Calculated properties

LiVOS in No. 156 was studied in LDA, where its computed band gap equals 0.00 eV.
Within r²SCAN, Ti<sub>8</sub>Al<sub>4</sub>CN<sub>3</sub> in No. 164 (under biaxial strain of +1% in the (0001) plane) is found to have a volume per atom of 13.5 A^3/atom.
Pb<sub>2</sub>SnO<sub>4</sub> in No. 135 (under biaxial strain of +1.2% in the (100) plane) was studied in PBE, where its ΔE vs. the undeformed cell equals 0.846 meV atom⁻¹ and its mean biaxial stress (tension positive) equals 0.701 GPa.
Zn2SSe in P3m1 (+0.8% biaxial strain in the (0001) plane) was studied in HSE06, where its computed band gap equals 2.64 eV.
Within PBE+D3(BJ), WVS4 in #187 is found to have a volume per atom of 16.9 A^3/atom.
Mn6FeNi7 in P4/mmm (-4.5% biaxial strain in the (001) plane, other dimensions held) was studied in SevenNet-0 (machine-learned potential) (remark: doubtful: it relaxed to a cell whose proportions differ from the given one's by over 8%), where its ΔE vs. the undeformed cell equals 42.95 meV atom⁻¹ and its mean biaxial stress (tension positive) equals -13.63 GPa.
GdOI in No. 70 was studied in PBE+U, where its maximum site-projected spin moment equals 6.850 μ_B.
Within MACE-MPA-0+D3(BJ) (machine-learned potential), Al<sub>4</sub>TeSe<sub>2</sub>S in No. 156 is found to have a bulk modulus K of 25 GPa.
In experiments on unstrained SrSnO3 (orthorhombic, Pnma), the optical gap is 3.88 eV (powder, UV-Vis reflectance). SrSnO<sub>3</sub> in No. 148 (uniaxially strained by -3% along [0001]) was studied in PBE, where its computed band gap equals 2.90 eV.
Within rSCAN, Y3Sc2AlN6 in Cm (remark: doubtful: it includes the strain energy of another functional's geometry) is found to have an E<sub>f</sub> of -1.85 eV/atom.
CeMoSi in No. 129 was studied in MACE-MPA-0 (machine-learned potential) (remark: without LO-TO splitting), where its highest phonon wavenumber at q = 0 (without LO–TO splitting) equals 324 cm^-1.
Within HSE06@PBE, AlGaN2 in P3m1 (-2% biaxial strain in the (11-20) plane) is found to have a computed band gap of 4.40 eV.
Within r²SCAN, Ta2Nb3N5 in R-3m is found to have a volume per atom of 10.7 A^3/atom.
Experiment gives BN (hexagonal, P63/mmc) at ambient pressure a highest zone-centre phonon of 1370 cm⁻¹ (Lorentz oscillator parameters from literature infrared data). Within GFN1-xTB (tight binding), BN in No. 187 (P = 1 GPa) (remark: without LO-TO splitting) is found to have a highest phonon wavenumber at q = 0 (without LO–TO splitting) of 1260 cm^-1.
HfV in No. 187 was studied in PBEsol, where its magnetic moment per atom equals 0.55 μB/atom.
In the lab, AuZn (Pm-3m) shows a volume of 16.23 Å³/atom (diffraction). AuZn in R-3m was studied in PBEsol, where its volume per atom equals 15.6 A^3/atom.
Within PBE, NiV<sub>2</sub> in No. 225 is found to have a volume per atom of 14.5 A^3/atom.
As measured, AuCu (tetra-auricupride, P4/mmm) has a density of 15.03 g/cm³. AuCu in No. 38 was studied in PBEsol, where its unit-cell parameter a equals 2.758 Å, its lattice parameter b equals 2.716 Å, its lattice parameter c equals 8.190 Å, its ρ equals 14.10 g/cm³ and its mean nearest-neighbour (NN) spacing equals 2.611 Å.
Within PBE+U, NaTl<sub>2</sub>FeF<sub>6</sub> in No. 225 is found to have a maximum site-projected spin moment of 4.420 μ_B.
Pt4S4Se3Te in P3m1 (on the lattice of Mo4S4Se3Te) was studied in PBE+D3(BJ), where its mean nearest-neighbour (NN) spacing equals 2.510 Å and its ⟨d<sub>NN</sub>⟩ (Pt site, 6-fold coordination) equals 2.533 Å.
Re<sub>3</sub>Ir<sub>5</sub> in No. 25 was studied in PBEsol, where its volume per atom equals 14.2 A^3/atom.
MgCd2Zn2S5 in R3m (at 4 GPa) was studied in PBE, where its volume per atom equals 21.7 A^3/atom.
Within LDA, BaHfNi<sub>4</sub>Al<sub>6</sub> in No. 191 (under biaxial strain of +2.4% in the (0001) plane) is found to have a DOS near E<sub>F</sub> (about ±0.4 eV) of 0.638 states/eV per atom.
Measurements on unstrained CdF2 (Fm-3m) find an electron mass of 0.4 m_e. Within PBEsol, CdF<sub>2</sub> in No. 136 (under biaxial strain of -1.2% in the (001) plane) is found to have a CBM effective mass of 0.42 mₑ.
CdTiN<sub>2</sub> in No. 166 was studied in HSEsol, where its computed band gap equals 1.77 eV.
Sc<sub>2</sub>InAlO<sub>6</sub> in No. 146 (P = 6 GPa) was studied in MACE-MPA-0 (machine-learned potential), where its volume per atom equals 11.0 A^3/atom.
Bi2RuVO6 in P4/mmm was studied in PBEsol, where its volume per atom equals 11.8 A^3/atom.
Experiment gives unstrained GeO2 (phase not stated) a density of 4.28 g/cm³. Within PBEsol, ideal beta-cristobalite GeO2 in Fd-3m (+2% biaxial strain in the (110) plane) is found to have a ρ of 2.648 g/cm³, a mean nearest-neighbour (NN) spacing of 1.745 Å, a minimum distance from Ge to its nearest neighbors of 1.741 Å, a largest Ge–ligand distance in the first coordination shell of 1.754 Å and a relative change in the (110) interplanar spacing of -2.049 %.
GaInP2 in C2/m was studied in PBE, where its DOS near E<sub>F</sub> (about ±0.2 eV) equals 0.566 states/eV per atom and its mean carrier speed at the Fermi energy equals 6.529 10⁵ m/s.
Cu<sub>4</sub>NH in No. 215 was studied in PBE+U (remark: doubtful: so small a gap may close between the k-points), where its computed band gap equals 0.07 eV.
ZrMoC<sub>2</sub> in No. 123 (ε<sub>biax</sub> = +1.5% in the (001) plane, all other strains zero) was studied in MS2, where its DOS near E<sub>F</sub> (about ±0.2 eV) equals 0.435 states/eV per atom and its mean carrier speed at the Fermi energy equals 6.195 10⁵ m/s.
Mg<sub>2</sub>TlAl in No. 216 (fixed Mg<sub>2</sub>TlIn cell) was studied in PBEsol+D3, where its DOS near E<sub>F</sub> (about ±0.2 eV) equals 0.427 states/eV per atom.